Calculated properties

1. TiMo2C2 (C2/c): DFT-r2SCAN cell volume per atom 11.7 Å3/atom
2. Al8Pd4Sr (No. 139): r2SCAN+rVV10 cell volume per atom 16.4 Å3/atom
3. InLa3C (No. 221): DFT-PBEsol cell volume per atom 27.6 Å3/atom
4. Li2O (Fm-3m): r2SCANh cell volume per atom 7.9 Å3/atom [experimental value: volume 8.18 Å³/atom (diffraction)]
5. LiNbO3-type ZnPbO3: DFT-r2SCAN cell volume per atom 12.2 Å3/atom
6. parkerite-type Bi2Ni3S2: r2SCAN+rVV10 cell volume per atom 18.0 Å3/atom [experimental value: volume 18.28 Å³/atom (diffraction)]
7. GaZn4Cu3 (No. 187): DFT-r2SCAN cell volume per atom 13.0 Å3/atom
8. AlUGe2 (No. 123): DFT-r2SCAN cell volume per atom 19.0 Å3/atom